Calculated properties

* Mg4VN4 (P-43m): hybrid DFT (HSE06) (remark: doubtful: the run may have ended in a false, metastable or unconverged electronic or spin state) largest on-site spin moment 1.239 μ_B
* Mn3Cu9Eu2As7 (Pm): PBE+U largest on-site spin moment 6.710 μ_B
* CrCuS2 (R3m), (0001)-plane biaxial strain: +1%: LAK largest on-site spin moment 3.052 μ_B [experimental value: unstrained CrCuS2 (R3m): ordered moment = 2.37 μB (for Cr, by neutron diffraction)]
* ReK2I6 (Fm-3m): AM05 largest on-site spin moment 2.003 μ_B
* Ni2Mg3SrO6 (Cm): DFT (r2SCAN) largest on-site spin moment 1.610 μ_B
* EuAl2Si2 (P-3m1), +1.5% uniaxial strain along [0001]: WC largest on-site spin moment 6.682 μ_B
* Mn3FeC3 (Cmcm): DFT (PBE) largest on-site spin moment 2.350 μ_B
* NbFeBa2O6 (P4/mmm), (110)-plane biaxial strain: +1.6%: hybrid DFT (HSE06) largest on-site spin moment 4.233 μ_B